{"compound": "sulvanite-type Cu3S4Ta", "method": "HSEsol", "computed min. direct gap [eV]": 3.413}
{"compound": "K2O3Zr", "space_group": "Pnma", "system": "applied [001]–[010] shear of +6.75%", "method": "r2SCAN", "computed min. direct gap [eV]": 4.366}
{"compound": "HfO6PbSr2", "space_group": "I4/m", "method": "r2SCAN", "computed min. direct gap [eV]": 2.926}
{"compound": "HfNa2O6W", "space_group": "C2", "method": "PBE", "computed min. direct gap [eV]": 3.510}
{"compound": "MgO3Zn2", "space_group": "P3m1", "method": "GW (G0W0@PBE)", "computed min. direct gap [eV]": 2.495, "expt.": "MgO3Zn2 (alloy, P63mc): band gap = 3.99 eV (film, optical transmission)"}
{"compound": "sinoite (N2OSi2)", "system": "-1% uniaxial deformation along [100]", "method": "PBE0@PBE", "computed min. direct gap [eV]": 7.442}
{"compound": "ordered GaP0.5As0.5", "space_group": "Cm", "system": "+3% uniaxial deformation along [100]", "method": "HSE06@PBE", "computed min. direct gap [eV]": 1.651, "expt.": "GaP0.5As0.5 (alloy, F-43m): smallest direct gap = 2.04 eV (polycrystal, 1e+17 carriers per cm³, 300 K, electroreflectance)"}
{"compound": "2H-Si0.5Ge0.5", "method": "PBE0", "computed min. direct gap [eV]": 1.780}
{"compound": "Pb5SSe2Te2", "space_group": "Imm2", "system": "at the lattice parameters of Sn5SSe2Te2", "method": "LDA", "remark": "doubtful: the gap is so narrow that the bands may be crossed or inverted", "computed min. direct gap [eV]": 0.050}
{"compound": "I2O6Zn", "space_group": "P2_1", "system": "+1.5% biaxial strain parallel to (001), zero out-of-plane strain", "method": "PBE0@PBE", "computed min. direct gap [eV]": 5.705}
{"compound": "SrCaNCl", "space_group": "R3m", "system": "+3.6% biaxial strain in the (0001) plane", "method": "PBE", "computed min. direct gap [eV]": 2.154}
{"compound": "ZnGa2S4", "space_group": "P-42m", "method": "PBE", "computed min. direct gap [eV]": 1.863}
{"compound": "BiSbSeTe2", "space_group": "Cm", "system": "+2% (001) biaxial strain", "method": "optB88-vdW", "computed min. direct gap [eV]": 0.258}
{"compound": "SSeSn", "system": "two-dimensional (2D) nanosheet, in-plane εxx = εyy = +0.75%", "method": "r²SCAN+D3(BJ)-ATM", "computed min. direct gap [eV]": 1.374}
{"compound": "h-BN", "system": "+1% uniaxial deformation along [11-20]", "method": "GFN1-xTB (tight binding)", "computed min. direct gap [eV]": 3.320, "expt.": "BN (hexagonal (h-BN), P63/mmc): smallest direct gap = 6.4 eV (film, 300 K, photocurrent spectroscopy)"}
{"compound": "ClGe2N", "system": "two-dimensional (2D) nanosheet, in-plane εxx = εyy = +1%", "method": "HSE06@PBE", "computed min. direct gap [eV]": 1.818}
{"compound": "Li2ZnSnSe4", "space_group": "I-4", "system": "-1% biaxial strain in the (001) plane", "method": "GLLB-SC", "computed min. direct gap [eV]": 2.772, "expt.": "unstrained Li2ZnSnSe4 (monoclinic, Pc): band gap = 2.0 eV"}
{"compound": "K2NbO6Ta", "space_group": "P4mm", "system": "-0.75% uniaxial deformation along [100]", "method": "GLLB-SC", "computed min. direct gap [eV]": 4.374}
{"compound": "BGa2InP4", "space_group": "P3m1", "method": "HSE06@PBE", "computed min. direct gap [eV]": 0.827}
{"compound": "β-GaAlO3", "space_group": "C2/m", "system": "+1.2% biaxial strain in the (010) plane", "method": "HSE06@PBE", "computed min. direct gap [eV]": 4.702, "expt.": "GaAlO3 (alloy, R-3c): band gap = 6.45 eV (film, XPS energy-loss onset)"}
{"compound": "HfGe4SiN8", "space_group": "R3m", "method": "PBEsol", "computed min. direct gap [eV]": 1.908}
{"compound": "ordered PbS0.8Te0.2", "space_group": "I-4m2", "method": "HSE06", "computed min. direct gap [eV]": 0.929}
{"compound": "K2CO3", "space_group": "P63/mmc", "method": "PBEsol", "computed min. direct gap [eV]": 3.240}
{"compound": "Ca3SiSe", "space_group": "Imma", "system": "-2% biaxial strain in the (001) plane", "method": "GLLB-SC", "computed min. direct gap [eV]": 1.304}
{"compound": "AlAs3GaIn", "space_group": "Imm2", "method": "PBE+D3", "computed min. direct gap [eV]": 0.265}
{"compound": "CdMgBr2I2", "space_group": "Pmm2", "system": "+3.6% shear strain between [010] and [001]", "method": "HSE06@PBE", "computed min. direct gap [eV]": 3.349}
{"compound": "beta-HgS", "space_group": "F-43m", "method": "HSE06", "computed min. direct gap [eV]": 0.375, "expt.": "HgS (F-43m): optical gap = 0.54 eV (film, absorption edge from transmission and reflection)"}
{"compound": "CdHgMg2Te4", "space_group": "Cm", "system": "+0.75% (001) biaxial strain", "method": "PBEsol+D3(BJ)", "computed min. direct gap [eV]": 0.968}
{"compound": "cubic perovskite AlO3Y", "method": "HSE03", "computed min. direct gap [eV]": 4.770}
{"compound": "HfO4Si", "space_group": "Cmmm", "method": "GW (G0W0@PBEsol)", "computed min. direct gap [eV]": 3.754}
{"compound": "Ba3Hf2SnO9", "space_group": "P-3m1", "method": "PBEsol", "computed min. direct gap [eV]": 4.468}
{"compound": "LaO3Sc", "space_group": "R-3c", "system": "P = 6 GPa", "method": "GW (G0W0@PBE)", "computed min. direct gap [eV]": 6.141, "expt.": "LaO3Sc (Pnma) at ambient pressure: band gap = 6.0 eV (onset of optical conductivity)"}